[r²SCAN+rVV10] LiBiO2 in C2/c: V/N = 15 A^3/atom; vs experiment: LiBiO2 (Ibam): volume = 14.51 Å³/atom (diffraction)
[HSE] Hf2SrBaO6 in No. 121: theoretical energy band gap = 5.5 eV
[DD-r²SCANH with spin-orbit coupling] PTeO4F in No. 85: theoretical energy band gap = 7.6 eV
[r²SCAN] Ir3YLaSi in No. 166: formation energy = -0.9 eV per atom
[GGA-PBE] Ga3Zn2F13 in No. 166: magnetic moment per atom = 0.0 μ_B/atom
[r²SCAN+rVV10] PdTeS in No. 4: signed distance to the hull of all other phases (positive above) = 52 meV atom⁻¹
[r²SCAN] 2H-FeCuO2 in No. 194: density = 5.55 g/cm^3, signed distance to the hull of all other phases (positive above) = 29 meV atom⁻¹, cohesive energy = 4.78 eV per atom; vs experiment: FeCuO2 (delafossite, R-3m): density = 5.41 g/cm³ (natural mineral)
[GGA-PBEsol] MgEu2PBr3 in No. 164: PBEsol bandgap without the f bands for the valence state in the Hubbard-I approximation = 1.9 eV
[HSE] Zn3As2 in No. 122: theoretical energy band gap = 0.1 eV; vs experiment: Zn3As2 (tetragonal): band gap = 0.93 eV (300 K)
[HSE] BiI3-type ErI3 (remark: 4f levels left out): theoretical lowest direct bandgap = 4.01 eV
[r²SCAN+rVV10] Fe2BaSe4 in No. 87: density = 5.31 g/cm^3, cohesive energy = 4.28 eV per atom
[r²SCAN] Lu2Ca2O5 in No. 12: formation energy = -3.5 eV per atom